First-principles data

1. Sn<sub>2</sub>FeNiSm (space group I-4m2): DFT-PBEsol mean atomic volume 20.3 Å³/atom
2. ZnTi<sub>4</sub>GeC<sub>2</sub> (space group P-6m2): PET-OMat-S (machine-learned potential) G<sub>Hill</sub> 83.26 GPa, Young's modulus E in the Hill approximation 206.3 GPa, c<sub>11</sub> 270.7 GPa, c<sub>12</sub> 87.51 GPa, c<sub>13</sub> 60.34 GPa, c<sub>33</sub> 234.1 GPa
3. Fe<sub>3</sub>PdMn<sub>3</sub> (space group R3): PET-OMat-S (machine-learned potential) c<sub>44</sub> 51.19 GPa, ν<sub>H</sub> 0.272, v<sub>L</sub> (polycrystal) 4.680 km/s, transverse sound velocity v<sub>t</sub> of the polycrystalline aggregate 2.619 km/s, elastic-constant Debye temperature T<sub>D</sub> 377.0 K
4. In3AlN4 (space group Pm), -1.5% biaxial strain in the (100) plane: DFT-r2SCAN hole conductivity effective mass (directional harmonic mean) 0.278 m0, strain energy 6.413 meV/atom, mean in-plane normal stress in the tension-positive convention -4.722 GPa
5. Zn5STe4 (space group I4/mmm): PET-OMat-S (machine-learned potential) minimum optical phonon frequency ω<sub>min</sub> at the Γ point (imaginary modes negative) -132.8 1/cm
6. ordered In<sub>0.6</sub>Al<sub>0.4</sub>P (space group R3m), +2.4% biaxial strain in the (0001) plane: GFN1-xTB (tight binding) strain energy 10.54 meV/atom, mean in-plane normal stress in the tension-positive convention 2.838 GPa
7. Cd2ZnSeTe2 (space group P3m1), -0.8% biaxial strain in the (10-10) plane: DFT-PBE (remark: doubtful: it includes the strain energy of another functional's geometry) strain energy 4.219 meV/atom
8. cesium magnesium chloride (CsMgCl<sub>3</sub>) (space group R-3m): DFT-HSE06 theoretical lowest direct band-gap energy E<sub>dir</sub> 6.689 eV [expt.: CsMgCl3 (P63/mmc): band gap = 8.5 eV]